First-principles data

compound  symmetry  expt.  theory  result
C14 Mg2Sr  -  a = 6.439, c = 10.494 Å (MgZn2 type (C14))  GGA-PBE  density 2.405 g/cm³; mean distance to the nearest neighbour 3.368 Å; lattice constant a 6.482 Å; lattice constant c 10.34 Å; mean distance from Sr to its 16 nearest neighbours 3.813 Å
Zn6Se3Te2S  No. 1  -  GGA-PBEsol  density 5.964 g/cm³; mean distance to the nearest neighbour 2.458 Å; lattice constant a 4.007 Å; lattice constant b 7.001 Å; lattice constant c 9.098 Å; mean distance from Te to its 4 nearest neighbours 2.626 Å
AlGa2Y2N5  No. 8  -  GGA-PBEsol  density 5.776 g/cm³; mean distance to the nearest neighbour 2.010 Å; lattice constant a 9.659 Å; lattice constant b 4.561 Å; lattice constant c 6.696 Å; β of the conventional cell 126.2 °
Al8As3PSb4  No. 119  -  GGA-PBEsol  density 3.881 g/cm³; mean distance to the nearest neighbour 2.507 Å; lattice constant a 8.335 Å; lattice constant c 11.81 Å; mean distance from As to its 4 nearest neighbours 2.497 Å; mean distance from P to its 4 nearest neighbours 2.438 Å
PbSn2SiGe4  No. 6  -  r²SCAN  density 5.762 g/cm³; mean distance to the nearest neighbour 2.552 Å; lattice constant a 7.021 Å; lattice constant b 4.253 Å; lattice constant c 7.366 Å; β of the conventional cell 90.04 °
Li2H2SO5  No. 4  density 2.06 g/cm³ (monoclinic), a = 5.448, b = 4.834, c = 8.141 Å (single crystal, 90 K, single-crystal X-ray diffraction, on the paper's own axes)  GGA-PBEsol  density 2.062 g/cm³; mean distance to the nearest neighbour 1.430 Å; lattice constant a 5.490 Å; lattice constant b 4.793 Å; lattice constant c 8.179 Å; β of the conventional cell 106.7 °
Cu2Ag2RhCo3  No. 1  -  GGA-PBEsol  density 10.14 g/cm³; mean distance to the nearest neighbour 2.486 Å; lattice constant a 4.495 Å; lattice constant b 5.242 Å; lattice constant c 5.300 Å; mean distance from Co to its 12 nearest neighbours 2.608 Å
Cs2NbSbW2O12  No. 12  -  GGA-PBEsol  density 6.216 g/cm³; mean distance to the nearest neighbour 2.055 Å; lattice constant a 12.65 Å; lattice constant b 7.309 Å; lattice constant c 7.322 Å; β of the conventional cell 124.8 °
GaAlSc2Y2N6  No. 5  -  GGA-PBEsol  density 5.342 g/cm³; mean distance to the nearest neighbour 2.172 Å; lattice constant a 5.631 Å; lattice constant b 9.457 Å; lattice constant c 5.630 Å; β of the conventional cell 111.6 °
CrV5Si2  No. 115  -  r²SCAN  density 6.017 g/cm³; mean distance to the nearest neighbour 2.385 Å; lattice constant a 4.634 Å; lattice constant c 4.664 Å; mean distance from V to its 14 nearest neighbours 2.699 Å; mean distance from Cr to its 14 nearest neighbours 2.695 Å
NaKSb2O6  No. 146  -  GGA-PBEsol  density 4.581 g/cm³; mean distance to the nearest neighbour 2.094 Å; lattice constant a 5.387 Å; lattice constant c 17.38 Å; mean distance from Na to its 6 nearest neighbours 2.602 Å; mean distance from K to its 6 nearest neighbours 2.648 Å
Nb2Y5LaO14  No. 12  -  r²SCAN  density 5.619 g/cm³; mean distance to the nearest neighbour 2.093 Å; lattice constant a 7.374 Å; lattice constant b 10.58 Å; lattice constant c 7.526 Å; β of the conventional cell 90.05 °
AgLi4Cl3Br2  No. 71  -  GGA-PBEsol  density 3.569 g/cm³; mean distance to the nearest neighbour 2.595 Å; lattice constant a 3.747 Å; lattice constant b 5.321 Å; lattice constant c 18.75 Å; mean distance from Li to its 6 nearest neighbours 2.645 Å
parascandolaite (potassium trifluoromagnesate)  -  density 3.2 g/cm³, a = 3.989 Å (cubic perovskite)  GGA-PBE  density 3.007 g/cm³; lattice constant a 4.051 Å; mean distance from Mg to its 4 nearest neighbours 2.026 Å
IrNiCoSi6  No. 44  -  r²SCAN  density 6.541 g/cm³; mean distance to the nearest neighbour 2.319 Å; lattice constant a 3.824 Å; lattice constant b 5.525 Å; lattice constant c 11.50 Å; mean distance from Ni to its 8 nearest neighbours 2.340 Å
LaNi4Pt  Cmmm  -  GGA-PBE  density 10.32 g/cm³; mean distance to the nearest neighbour 2.550 Å; lattice constant a 4.953 Å; lattice constant b 9.127 Å; lattice constant c 4.048 Å; mean distance from Ni to its 6 nearest neighbours 2.484 Å
Mg4Sn3SiN8  P3m1  -  GGA-PBE  density 4.562 g/cm³; mean distance to the nearest neighbour 1.956 Å; lattice constant a 6.737 Å; lattice constant c 5.496 Å; mean distance from Si to its nearest neighbour 1.678 Å; mean distance from Sn to its nearest neighbour 2.003 Å
HfZrVTiO8  Pm  -  GGA-PBEsol  density 3.777 g/cm³; mean distance to the nearest neighbour 1.865 Å; lattice constant a 6.167 Å; lattice constant b 3.833 Å; lattice constant c 9.240 Å; β of the conventional cell 92.10 °
ZrHfSr2O6  No. 87  -  GGA-PBE  density 6.404 g/cm³; mean distance to the nearest neighbour 2.195 Å; lattice constant a 5.792 Å; lattice constant c 8.364 Å; mean distance from Zr to its 6 nearest neighbours 2.106 Å; mean distance from Hf to its 6 nearest neighbours 2.087 Å
Mo3NbSe8  No. 25  -  r²SCAN+D3(BJ)  density 6.745 g/cm³; mean distance to the nearest neighbour 2.536 Å; lattice constant a 3.343 Å; lattice constant b 12.87 Å; lattice constant c 5.794 Å; mean distance from Mo to its 6 nearest neighbours 2.534 Å
Na2Se (disodium selenide)  No. 139  Na2Se (Fm-3m): density 2.5 g/cm³  GGA-PBE  density 2.588 g/cm³; mean distance to the nearest neighbour 2.964 Å; mean distance from Na to its 4 nearest neighbours 2.964 Å
Ga7AsP3Sb3  No. 146  -  GGA-PBE  density 4.887 g/cm³; mean distance to the nearest neighbour 2.462 Å; lattice constant a 10.91 Å; lattice constant c 10.10 Å; mean distance from As to its 4 nearest neighbours 2.497 Å; mean distance from P to its 4 nearest neighbours 2.419 Å
Ni3Co3FePt  No. 12  -  GGA-PBEsol  density 11.22 g/cm³; mean distance to the nearest neighbour 2.505 Å; lattice constant a 7.111 Å; lattice constant b 7.057 Å; lattice constant c 5.028 Å; β of the conventional cell 134.9 °
Nb2LiNaO6  No. 146  -  GGA-PBE  density 4.191 g/cm³; mean distance to the nearest neighbour 1.971 Å; mean distance from Li to its 6 nearest neighbours 2.285 Å; mean distance from Na to its 6 nearest neighbours 2.392 Å